Computed values

Within HISS, CoPdNi2 (P4/mmm, no. 123) (remark: doubtful: it relaxed to a cell whose proportions differ from the given one's by over 8%) is found to have a bulk modulus B0 of 130 GPa.
Within hybrid DFT (HSE06), SnO2 (Ibam, no. 72) is found to have an average volume per atom of 17.0 A^3/atom. In experiments on SnO2 (P42/mnm), the volume is 11.97 Å³/atom (diffraction).
PtN2 (Pa-3) (-0.75% uniaxial strain along [001]) was studied in DFT (r2SCAN), where its static εr equals 18.9.
Within DFT (PBEsol), Ra2LuBiO6 (Fm-3m, no. 225) is found to have a bulk modulus B0 of 129 GPa.
Within DFT (r2SCAN), VRh (Pm-3m, no. 221) is found to have a crystallographic density Dx of 9.172 g/cc, an average nearest-neighbor distance of 2.625 angstrom, an a of 3.031 angstrom and a mean distance between the vanadium site and the 8 closest atoms of 2.625 angstrom.
Pt2ZnB (Imma) was studied in hybrid DFT (HSE06), where its average volume per atom equals 14.1 A^3/atom.
Within DFT (r2SCAN), LaNiC2 (Amm2, no. 38) is found to have a formation energy from the elements of -0.41 eV atom⁻¹.
zincblende BeTe (+1.5% (111) biaxial strain) was studied in hybrid DFT (HSE06), where its computed smallest valence-to-conduction band gap at the same k-point equals 4.257 eV. In experiments on unstrained BeTe (F-43m), the smallest direct gap is 4.1 eV (298 K).
K3HCl2 (P-3m1) was studied in DFT (r2SCAN), where its static εr equals 5.7.
CuGaAl (P4/nmm, no. 129) was studied in DFT (PBEsol), where its vt (polycrystal) equals 2.961 km s⁻¹ and its Debye temperature derived from elastic moduli equals 392.9 K.
Within DFT (PBEsol), Nb3MoRu2 (Cmmm) (+1.5% biaxial strain in the (001) plane, other dimensions held) is found to have a lowest ω_opt(Γ) (< 0 if imaginary) of 111.6 1/cm.
Within hybrid DFT (HSE06), Sc2Te (I4/mmm, no. 139) (+3% (001) biaxial strain) is found to have a DOS within ~0.2 eV of EF of 0.857 states/eV per atom, an E_strained − E_unstrained of 16.80 meV/atom and a mean biaxial stress (tension positive) of 3.581 GPa.
NbPt2 (I4/mmm, no. 139) was studied in vdW-DF (remark: without LO-TO splitting), where its highest phonon wavenumber at q = 0 (without LO–TO splitting) equals 159 1/cm.
Ba2CdWO6 (I4/m, no. 87) was studied in DFT (PBEsol) (remark: doubtful: two programs disagree under PBEsol), where its lowest ω_opt(Γ) (< 0 if imaginary) equals 39.13 1/cm.
Within DFT (LDA), In2O3 (P63/mmc, no. 194) is found to have a formation energy from the elements of -1.79 eV atom⁻¹. Experiment gives In2O3 (cubic, Ia-3) a formation enthalpy of -925.79 kJ/mol (298.15 K).
Within rVV10, TiMoS3Se (Cm) is found to have a computed E_gap of 0.00 eV.
Hf4ZnGaC2 (P-6m2) was studied in DFT (PBEsol), where its elastic stiffness c33 equals 241.5 GPa, its elastic stiffness c44 equals 60.48 GPa, its Voigt-Reuss-Hill Poisson ratio ν_VRH equals 0.255, its longitudinal sound velocity vl (polycrystalline) equals 4.691 km s⁻¹, its vt (polycrystal) equals 2.690 km s⁻¹ and its Debye temperature derived from elastic moduli equals 353.5 K.
Within DFT (PBEsol), Ta2W2Nb (I4mm, no. 107) is found to have an elastic stiffness c33 of 355.4 GPa, an elastic stiffness c44 of 54.50 GPa, a Voigt-Reuss-Hill Poisson ratio ν_VRH of 0.374, a longitudinal sound velocity vl (polycrystalline) of 4.496 km s⁻¹, a vt (polycrystal) of 2.017 km s⁻¹ and a Debye temperature derived from elastic moduli of 264.9 K.
In3Al4P7 (R3m, no. 160) was studied in DFT (r2SCAN), where its lowest ω_opt(Γ) (< 0 if imaginary) equals 39.00 1/cm.
MgCd3O4 (I4/mmm, no. 139) was studied in DFT (LDA), where its DOS within ~0.2 eV of EF equals 0.072 states/eV per atom.
Within DFT (PBEsol), Zr3Ir2NiZnAl2 (Amm2, no. 38) is found to have a bulk modulus B0 of 166 GPa.
Ag2LaYSe4 (P2/m) was studied in MACE-MPA-0 (machine-learned potential), where its lowest ω_opt(Γ) (< 0 if imaginary) equals 13.45 1/cm.
Cd3AsClI2 (Pm, no. 6) was studied in MACE-MPA-0 (machine-learned potential), where its bulk modulus B0 equals 17 GPa.
Within DFT (PBEsol), Cs2ZrBr5I (I4mm, no. 107) (+1.6% (100) biaxial strain) is found to have an average volume per atom of 37.4 A^3/atom.